Calculations on neutral Mg_Si in MgLaCu2Si2 [C2/m, No. 12] (24-atom cell) with r2SCAN+rVV10+SOC yield a density of states within about 0.4 eV of the Fermi level of 0.318 states/eV per atom.
Calculations on YAlSi [I4_1md, No. 109] with HSE06 yield a theoretical band gap of 0.00 eV.
With PBEsol, we obtain for LaYPS [R3m] a density of states within about 0.4 eV of the Fermi level of 0.349 states/eV per atom.
With r²SCAN, we obtain for CrNi7 [Fm-3m, No. 225] a lattice constant a of 7.015 Å.
With HSE03, we obtain for a neutral Rh-on-Ti antisite in MgTi2Rh3 [P4/mmm] (24-atom cell) a density of states within about 0.4 eV of the Fermi level of 0.465 states/eV per atom.
With r²SCAN, we obtain for Be2Si2AsP3 [C2, No. 5] a transverse speed of sound in a polycrystal of 5.008 km/s and an elastic Debye temperature of 637.1 K.
With r2SCAN+D3(BJ), we obtain for the BaMgAl2Si (100) surface [Imm2, No. 44] (9.0 Å film) a density of states within about 0.2 eV of the Fermi level of 0.302 states/eV per atom.
With HSE06, we obtain for the Ga4N3P (11-20) surface [R3m, No. 160] (6.7 Å film) an ionization energy of 5.60 eV.
With vdW-DF-cx, we obtain for Ti3Mn5In [Imm2, No. 44] (remark: doubtful: it includes the strain energy of another functional's geometry) an energy of mixing from Ti8In and Mn8In in the I4/mmm structure of -140.0 meV/atom.
When TiPd3 (P63/mmc) is measured, the formation enthalpy is -0.6737 eV/atom (powder, direct synthesis calorimetry). With r2SCAN-L, we obtain for TiPd3 [I4/mmm, No. 139] (remark: doubtful: it includes the strain energy of another functional's geometry) a formation energy of -0.56 eV per atom.
Calculations on a (110)-oriented film of Sr3Zn2Sn4 (about 9 Å thick (on the ordered crystal's own axes), with Ge for the outermost Sn) with PBEsol yield a mean distance to the nearest neighbour of 2.827 Å, a height between the outermost atoms of 7.287 Å and a distance from a replaced site to the nearest atom of the rest of the film of 2.489 Å.
Calculations on neutral Te_i in Cd3Hg2ZnTe6 [Pm, No. 6] (24-atom cell, from the pure elements) with SCAN+rVV10 (remark: doubtful: it includes the strain energy of another functional's geometry) yield a formation energy of 1.04 eV.
Calculations on Mn_Mg in geikielite (MgTiO3) (1 in 8) with PBEsol+DMFT yield a largest lasting moment of a d shell in the paramagnet of 4.761 μB and a largest instantaneous moment of a d shell of 4.787 μB.
Calculations on the Fe6SiGe2 (10-10) surface [P-62m, No. 189] (11.2 Å film) with PBEsol yield a surface energy of 2.08 J/m².
With AM05, we obtain for Co_V in B-V2O5 (1 in 8) a net spin moment of the cell of 2 μB and a largest spin moment on one atom of 0.971 μB.
Calculations on a neutral N vacancy (next to 6 In) in YIn3N4 [Pm-3m] (32-atom cell) with PBEsol yield a mean outward shift of the defect site's first shell of neighbours of 0.036 Å and a largest shift of a host atom of 0.036 Å.
With r²SCAN, we obtain for the SnHgS2 (11-20) surface [R-3m, No. 166] (5.4 Å film) an electron affinity of 4.42 eV.
Calculations on neutral H_i in Zr2Cu2Ga3 [P2_1/m, No. 11] (28-atom cell, from the pure elements) with HSE06 (remark: doubtful: it includes the strain energy of another functional's geometry) yield a formation energy of -0.13 eV.
Calculations on Hf2WTiC4 [R3m, No. 160] with r²SCAN yield a lattice constant a of 3.177 Å and a lattice constant c of 31.04 Å.
With PBEsol, we obtain for neutral Ca_Pd in Ca2PdIn [P4/mmm, No. 123] (32-atom cell) a density of states within about 0.4 eV of the Fermi level of 0.571 states/eV per atom.
With r2SCAN+SOC, we obtain for vanadium substituting for niobium (4-fold site) in Nb5Si3 [Fmmm, No. 69] (1 in 20) a substitution energy of 0.05 eV.
With PBEsol, we obtain for the (001) surface of ScSeS [C2/m] (10.1 Å film) an electron affinity of 4.20 eV.
With HSE06, we obtain for the Ga3PAs2 (010) surface [Cc, No. 9] (5.9 Å film) an electron affinity of 4.63 eV.
Calculations on Hf4TaNbSe6Te6 [P1] with BEEF-vdW (remark: doubtful: it includes the strain energy of another functional's geometry) yield an energy of mixing from Hf2TaSe3Te3 and Hf2NbSe3Te3 in the Cm structure of -0.884 meV/atom.
Calculations on Zr5Cu2Ga [I4/mmm] with r²SCAN yield a density of states within about 0.4 eV of the Fermi level of 0.791 states/eV per atom.
With PBEsol, we obtain for the RuAsSe (001) surface [P2_1/c, No. 14] (8.5 Å film) a work function of 4.88 eV.
With LDA, we obtain for the TiVRuSn (110) surface [F-43m, No. 216] (11.1 Å film) a work function of 4.55 eV.
With WC, we obtain for NaRhS2 [P-3m1, No. 164] (remark: doubtful: it includes the strain energy of another functional's geometry) a formation energy of -0.82 eV per atom.
With PET-OMat-S (machine-learned potential), we obtain for K2TlBr3 [Immm, No. 71] a volume of 38.1 Å³ per atom.
Calculations on N_O (3-fold site) in artroeite (H2PbAlO2F3) (1 in 8) with HISS yield a theoretical widest gap near the Fermi level of 4.170 eV, a theoretical gap between filled and empty levels of 4.170 eV and a net spin moment of the cell of 1 μB.
With AK13, we obtain for CoIr3Sb4P4 [P1, No. 1] a hole mass (harmonic mean over directions) of 0.340 m_e.
Calculations on the CdInPSe (11-20) surface [R3m, No. 160] (10.5 Å film) with r2SCAN+D4 yield a surface energy of 0.63 J/m².